Simulation summary

## Hg4BeTe5 (space group Imm2)
MACE-MPA-0+D3(BJ) (machine-learned potential) results
formation energy: -0.10 eV atom⁻¹

## Ga₃NPSb (space group P3m1)
GGA-PBE results
remark: doubtful: it includes the strain energy of another functional's geometry
formation energy: 0.03 eV atom⁻¹

## AgAuCu₂ (space group P3m1)
MACE-MPA-0 (machine-learned potential) results
formation energy: 0.06 eV atom⁻¹

## HfTiO4 (space group Pmmm)
LAK results
remark: doubtful: it includes the strain energy of another functional's geometry
formation energy: -3.62 eV atom⁻¹
measured: HfTiO4 (orthorhombic alpha-PbO2 type, disordered, Pbcn): formation enthalpy = -2034 kJ/mol (powder, 298 K, oxide-melt solution calorimetry with tabulated oxide enthalpies)

## InSbSe₂Te (space group R3m)
LDA results
formation energy: -0.28 eV atom⁻¹

## MoS₈SnTi₂ (space group P3m1)
optB88-vdW results
remark: doubtful: it includes the strain energy of another functional's geometry
formation energy: -0.95 eV atom⁻¹

## K2PbSnCl6 (space group P4/mmm)
PET-OMat-S (machine-learned potential) results
formation energy: -1.56 eV atom⁻¹

## F₂OP₂Sr₂Ti₂ (space group I4/mmm)
SevenNet-0 (machine-learned potential) results
formation energy: -2.42 eV atom⁻¹

## wurtzite InN (space group P6₃mc)
SevenNet-l3i5+D3(BJ) (machine-learned potential) results
formation energy: -0.04 eV atom⁻¹
measured: formation enthalpy = -4.8 kcal/mol, or -0.104 eV/atom (298 K)

## CGeSiSn (space group Pmm2)
r²SCAN results
remark: doubtful: it includes the strain energy of another functional's geometry
formation energy: 0.45 eV atom⁻¹

## C₂SiZr (space group P4/mmm)
SevenNet-l3i5 (machine-learned potential) results
remark: doubtful: it relaxed to a cell whose proportions differ from the given one's by over 8%
formation energy: 0.32 eV atom⁻¹

## Ge₂Sb₂Te₅ (space group Cm)
LDA results
remark: doubtful: it includes the strain energy of another functional's geometry
formation energy: -0.02 eV atom⁻¹
measured: Ge2Sb2Te5 (layered tetradymite-like, P-3m1): formation enthalpy = -96.16 kJ/mol (298 K, silver-saturated, extrapolated from 455-505 K, EMF of galvanic cells)

## IrPtW₂ (space group Pmm2)
GGA-PBEsol results
remark: doubtful: it includes the strain energy of another functional's geometry
formation energy: -0.28 eV atom⁻¹

## AsMg₃P (space group Cmme)
AM05 results
formation energy: -0.38 eV atom⁻¹

## SnGeBi2Te5 (space group P1), P1 order with 44% unlike pairs
GGA-PBE results
formation energy: -0.19 eV atom⁻¹

## IKO₃ (space group P1)
SevenNet-0 (machine-learned potential) results
remark: doubtful
formation energy: -1.04 eV atom⁻¹
measured: formation enthalpy = -501.4 kJ/mol, or -1.039 eV/atom (298 K)